Computed values

formula; space group; case; method; remark; result; measured
monoclinic ordered PtGe0.25Si0.75; Pm, No. 6; under biaxial strain of -2.4% in the (100) plane; SevenNet-l3i5 (machine-learned potential); -; "energy relative to the unstrained structure 7.922 meV per atom; average in-plane stress (σxx + σyy)/2 (tensile > 0) -3.128 GPa"; -
hexagonal iron monoarsenide; P6_3/mmc, No. 194; initially wurtzite; AM05; not the ground state; theoretical bandgap energy 0.0 eV; FeAs (Pnma): band gap = 0 eV (metallic, no gap)